Simulation summary

SnHfSe₂Te₂ in P3̄m1 by rev-vdW-DF2 -> bulk elastic modulus 31 GPa
RuRh₂Ta in P4/mmm by PBEsol -> density of states N(E) averaged over approximately EF ± 0.2 eV 0.779 states/eV per atom, average Fermi velocity 4.740 10⁵ m/s, Voigt–Reuss–Hill shear modulus 164.6 GPa, Hill-averaged Young's modulus 417.0 GPa, elastic stiffness c11 435.4 GPa, elastic stiffness c12 241.4 GPa
cadmium(II) telluride in P6₃/mmc by MACE-MPA-0 (machine-learned potential) -> volume per atom 29.1 A^3/atom; vs expt.: CdTe (F-43m): volume = 34.01 Å³/atom (diffraction)
CuZnAs in P63mc, +1.6% biaxial strain in the (11-20) plane by PBEsol -> density of states N(E) averaged over approximately EF ± 0.2 eV 0.112 states/eV per atom, strain-induced change in total energy 2.734 meV atom⁻¹, average in-plane normal stress (+ tensile, − compressive) 1.576 GPa